alpha-trisilicon tetranitride, +4.5% shear deformation between [0001] and [11-20] | GW (G₀W₀@r2SCAN) | calculated minimum direct energy gap 6.518 eV [experimental value: unstrained Si3N4 (P31c): optical gap = 5.6 eV (powder, diffuse reflectance edge)]
Sr6SnGeNF [F-43m], in the Sr6SnPbNF lattice | r2SCAN0 | calculated minimum direct energy gap 1.192 eV
Ba2ZnTeO6 [Fm-3m] | HSE06@PBE | calculated minimum direct energy gap 2.448 eV
Ag2Sc2S3Se [C2], -1% equibiaxial strain in (001) | GGA-PBEsol | calculated minimum direct energy gap 1.944 eV
ZnGa2O4 (zinc gallium oxide) [Imma] | HSE | calculated minimum direct energy gap 3.368 eV
Ca2IrH5 [I4mm], in the Sr2IrH5 lattice | N12-SX | calculated minimum direct energy gap 1.645 eV
KLi2F3 [I4/mmm] | r2SCAN-L | calculated minimum direct energy gap 7.860 eV
ZnC4H4SeS3 [P1], at 2 GPa | PBE0-1/3 | calculated minimum direct energy gap 4.217 eV
Ga3BP3Sb [Amm2] | HSE | calculated minimum direct energy gap 1.541 eV | hole effective mass (harmonic mean over directions) 0.224 m0 | modulus of rigidity (Hill average) 61.94 GPa | E_Hill 150.9 GPa | νH 0.218 | Vickers hardness (empirical model) 9.352 GPa
TiSiO4 (titanium orthosilicate) [Cmmm], +3% shear deformation between [010] and [001] | GGA-PBEsol | calculated minimum direct energy gap 1.039 eV
SnBiO2Cl [I4mm], on the lattice of SnBiO2Br | DD-r2SCANH | calculated minimum direct energy gap 3.138 eV
BaSrCa2O2Te2 [P3m1], +3.6% equibiaxial strain in (0001) | LDA | calculated minimum direct energy gap 2.148 eV
HfZrSnS6 [Cm], +1% equibiaxial strain in (001) | evGW0@PBEsol | calculated minimum direct energy gap 2.134 eV
BiSeO [I4/mmm] | r2SCAN0 | calculated minimum direct energy gap 2.125 eV
Ba2IrH5 [I4mm], in the Sr2IrH5 lattice | GGA-PBEsol | calculated minimum direct energy gap 0.511 eV
Ag2Ga2STe3 [C2], external pressure of 1.5 GPa | HSE | calculated minimum direct energy gap 1.465 eV
CsAlS2 [C2/c], +2.4% strain along the [010] axis, no transverse cell relaxation | sX-LDA | calculated minimum direct energy gap 3.758 eV
Au3NbSeTe3 [R3m] | r2SCAN0 | calculated minimum direct energy gap 2.748 eV
Tl2CdGeS4 [I-42m] | HSE | calculated minimum direct energy gap 1.643 eV | hole effective mass (harmonic mean over directions) 0.796 m0
Al2AsSb [P-4m2], -0.5% uniaxial strain along [110] | HSE | calculated minimum direct energy gap 1.339 eV | strain-induced change in total energy 0.147 meV per atom | stress along the uniaxial loading direction (positive for tension) -0.348 GPa
rhombohedral β-CuCNS | B1WC | calculated minimum direct energy gap 3.700 eV [experimental value: CuCNS (rhombohedral beta-CuCNS, R3m): smallest direct gap = 3.84 eV (film, UV-vis absorption)]
Ge5SSe3Te [I4mm] | r2SCAN+SOC | calculated minimum direct energy gap 0.481 eV
Li2CaI4 [Cmmm] | HISS+SOC | calculated minimum direct energy gap 4.954 eV
InGaSSe [P63mc], +1.5% shear deformation between [1-100] and [0001] | HSE06+D3 | calculated minimum direct energy gap 1.655 eV | strain-induced change in total energy -0.420 meV per atom | shearing stress 0.072 GPa
RbY2TlS4 [P-6m2] | SCAN | calculated minimum direct energy gap 3.229 eV
Pb3SSe2 [C2/m] | mBJ | calculated minimum direct energy gap 1.049 eV
Li2SnO3 (lithium metastannate) [Cmc21] | mTASK | calculated minimum direct energy gap 4.040 eV
Cd5SnS4Se2 [P-3m1], in the Pb5SnS4Se2 lattice | HSE | calculated minimum direct energy gap 0.863 eV
KZn4P2As [P4/mmm] | DD-r2SCANH | calculated minimum direct energy gap 1.181 eV
InAlPAs [P-4m2], on the lattice of InAlPSb | HSE | calculated minimum direct energy gap 1.107 eV
P3O4Br [P4/mmm] | HSE | calculated minimum direct energy gap 1.115 eV | median optical excitation energy 5.327 eV
KRbH2F4 [I422], external pressure of 4 GPa | PBE0 | calculated minimum direct energy gap 10.29 eV